Formula, Space group, Case, experimental value, Functional, Remark, Result
Cs2BiIO6, Fm-3m, -, -, Slack's formula on r2SCAN+rVV10's elastic constants, -, phonon thermal conductivity at room temperature (Slack model) 6.7 W/(m K)
AlF3, Pm-3m, -, "AlF3 (R-3c): bulk modulus = 53.06 GPa (powder, 295 K, diamond-anvil X-ray diffraction)", r2SCAN meta-GGA, -, bulk modulus B 136 GPa
Na2MoO3(SeO3), P213, -, volume = 14.69 Å³/atom (diffraction), r2SCAN+U, -, V/N 14.5 A^3/atom
gadolinium manganese iron carbide (Gd2MnFeC4), Pmm2, "double counting: fixed, kelvin: 600", -, PBEsol+DMFT at 600 K with a fixed double counting, -, magnetic-ion PDOS normalized to the total DOS at the poorer DMFT gap edge (0 when the gap is absent or determined by a wide band) 0.0 %
rubidium nickel oxide (RbNi3O6), P63/mcm, -, -, r2SCAN+rVV10, -, total magnetic moment per atom 0.00 μ_B/atom
rubidium manganese fluoride (Rb7Mn8F23), Amm2, -, -, PBE0, -, site magnetic moment (max.) 4.25 Bohr magnetons; saturation magnetic polarisation Js 0.00 T; energetic preference for ferromagnetism over the lowest-lying alternative ordering -29 meV per magnetic atom
sodium osmium tantalum oxide (Na2OsTaO6), P21/m, -, -, r2SCAN meta-GGA, -, E_form -2.16 eV per atom
zircon-type scandium(III) phosphate, -, -, density = 3.7 g/cm³ (tetragonal), DFT (PBE), -, D_calc 3.58 g/cm³; atomization energy per atom 6.22 eV per atom
intermetallic PrMgAl, P-62m, -, -, DFT (PBE), -, V/N 25.9 A^3/atom
Li3Cr2MoO6, C2/m, -, -, r2SCAN+rVV10, the magnetic order is undecided, site magnetic moment (max.) 2.31 Bohr magnetons; saturation magnetic polarisation Js 0.00 T; energetic preference for ferromagnetism over the lowest-lying alternative ordering -244 meV per magnetic atom
Ruddlesden-Popper Sr2HfO4, I4/mmm, -, -, HSE06 hybrid DFT, -, V/N 15.2 A^3/atom
potassium rhodium telluride (KRh3Te3), Immm, -, -, r2SCAN+rVV10, -, total magnetic moment per atom 0.00 μ_B/atom
LiGaSi, F-43m, -, volume = 18.83 Å³/atom (diffraction), "a learned potential, on a structure that the potential relaxed and DFT didn't", -, "volume after relaxation with a machine-learning interatomic potential instead of DFT 16.77 A^3/atom; MLIP formation energy (MLIP-relaxed structure, no DFT relaxation) -0.220 eV per atom; MLIP energy above competing phases (MLIP-relaxed structure, no DFT relaxation) 5 meV per atom"
intermetallic YAg2In, Fm-3m, -, volume = 20.66 Å³/atom (diffraction), r2SCAN meta-GGA, -, V/N 21.0 A^3/atom
MnAlSi, Fdd2, no spin, -, r2SCAN meta-GGA, -, V/N 11.9 A^3/atom
manganese rhodium arsenide (Mn3Rh4As), Im-3m, -, -, r2SCAN+rVV10, -, site magnetic moment (max.) 3.91 Bohr magnetons; saturation magnetic polarisation Js 1.48 T; abs(P(EF)) 91 %; energetic preference for ferromagnetism over the lowest-lying alternative ordering 20 meV per magnetic atom
Rb2NaAgBr6, I4/m, -, -, r2SCAN+rVV10, -, E_form -1.21 eV per atom
zirconium cobalt hydride (Zr2CoH5), I4cm, -, -, DFT (PBE), -, site magnetic moment (max.) 0.48 Bohr magnetons; saturation magnetic polarisation Js 0.11 T; abs(P(EF)) 27 %; energetic preference for ferromagnetism over the lowest-lying alternative ordering 5 meV per magnetic atom
U5Si3C, P63/mcm, -, -, r2SCAN meta-GGA, -, D_calc 11.68 g/cm³; atomization energy per atom 5.77 eV per atom; DOS at EF 1.47 per eV per atom
cesium zinc palladium fluoride (Cs2ZnPdF6), Fm-3m, -, -, r2SCAN meta-GGA, -, total magnetic moment per atom 0.00 μ_B/atom
Ni6Fe3Si3O16, Cm, -, -, r2SCAN meta-GGA, -, D_calc 5.24 g/cm³; energy above the convex hull of competing phases 26 meV per atom; atomization energy per atom 5.49 eV per atom
thallium silver vanadium sulfide (Tl2AgVS4), C2/c, -, -, r2SCAN+rVV10, -, bulk modulus B 25 GPa
1T-Sc2CCl2, -, -, -, diffusion Monte Carlo on cohesion (with LDA's fixed nodes), -, diffusion Monte Carlo cohesive energy 5.42 eV per atom
potassium sodium thallium telluride (KNaTl2Te4), I422, -, -, r2SCAN meta-GGA, -, total magnetic moment per atom 0.00 μ_B/atom
intermetallic GdAgAu, Imm2, -, -, r2SCAN meta-GGA, -, site magnetic moment (max.) 7.20 Bohr magnetons; saturation magnetic polarisation Js 1.33 T; abs(P(EF)) 3 %; energetic preference for ferromagnetism over the lowest-lying alternative ordering 9.7 meV per magnetic atom
cobalt iron selenide (CoFe2Se4), Pban, -, -, r2SCAN meta-GGA, -, V/N 24.3 A^3/atom
potassium thallium selenide (K2Tl8Se5), C2, -, -, HSE06 hybrid DFT, -, calculated band gap Eg 0.62 eV
Cs3Co2W2Cl13, Cm, -, -, r2SCAN+U+rVV10, -, calculated band gap Eg 2.79 eV
Gd2ONH, P3m1, -, -, r2SCAN meta-GGA, -, total magnetic moment per atom 0.00 μ_B/atom
lithium nickel fluoride (LiNiF3), R3c, -, -, r2SCAN meta-GGA, -, calculated minimum direct band gap 3.44 eV
Bi2Br3F3, P21, no spin, -, DFT (PBE), -, E_form -1.53 eV per atom
cesium copper gold fluoride (CsCu2AuF8), C2/m, -, -, r2SCAN meta-GGA, -, total magnetic moment per atom 0.00 μ_B/atom